Calculated properties

Q: What does r2SCAN, for the best-conducting or the mean polarisation give for cubic HgCuBa$_{2}$ [Fm$\bar{3}$m]?
A: The energy of the lowest plasmon for the best-conducting or the mean polarisation is 3.76 eV.

In experiments on SbSBr (Pnma), the volume is 26.01 Å³/atom (diffraction).
Q: What does HSE06+D3 give for monoclinic SbSBr [C2/m]?
A: The volume is 25 Å³ per atom.

Q: What does r2SCAN+rVV10 give for monoclinic BeRaCl$_{4}$ [C2/m]?
A: The calculated least direct gap is 5.75 eV.

Task: estimate the DFT-HSE06 result for BiSbIBr [C2/m].
Answer: calculated band gap 1.1 eV

Task: estimate the r2SCAN+rVV10 result for Tl2La2SnTe5 [Cm].
Answer: formation energy -1.1 eV per atom

Task: estimate the DFT-HSE06 result for monoclinic V$_{2}$AlCoO$_{8}$ [Cm].
Answer: calculated least direct gap 2.99 eV

Task: estimate the a learned potential, at 300 K with vibrations, on a structure that the potential relaxed and DFT didn't result for ilmenite MnCoO$_{3}$.
Answer: volume at 300 K with vibrations by a learned potential 9.68 Å³ per atom

When MgKH3 (Pm-3m) is measured, the volume is 13.04 Å³/atom (diffraction).
Task: estimate the r2SCAN+rVV10 result for cubic perovskite MgKH$_{3}$.
Answer: volume 13 Å³ per atom

Task: estimate the r2SCANh result for hexagonal CuBaAs [P6$_{3}$/mmc].
Answer: formation energy -1.0 eV per atom

Q: What does DFT-PBEsol give for Zr2SnC MAX phase [P63/mmc]?
A: The phonon-limited resistivity at 300 K along the best direction is 14.62 μΩ cm, the ratio of the highest to the lowest resistivity by direction is 1.79, the phonon-limited resistivity at 77 K by Ziman's formula is 2.37 μΩ cm, the rise of the phonon-limited resistivity with temperature at 300 K is 0.39 % per K, the Drude lifetime of the electrons at 300 K is 12.8 fs and the plasma energy in PBEsol is 4.72 eV.

Q: What does DFT-r2SCAN give for tetragonal GaHgBSe$_{4}$ [I$\bar{4}$]?
A: The electronic permittivity is 7.86.

Task: estimate the DFT-r2SCAN result for orthorhombic Li$_{2}$Ca$_{2}$C$_{3}$O$_{9}$ [Amm2].
Answer: volume 11 Å³ per atom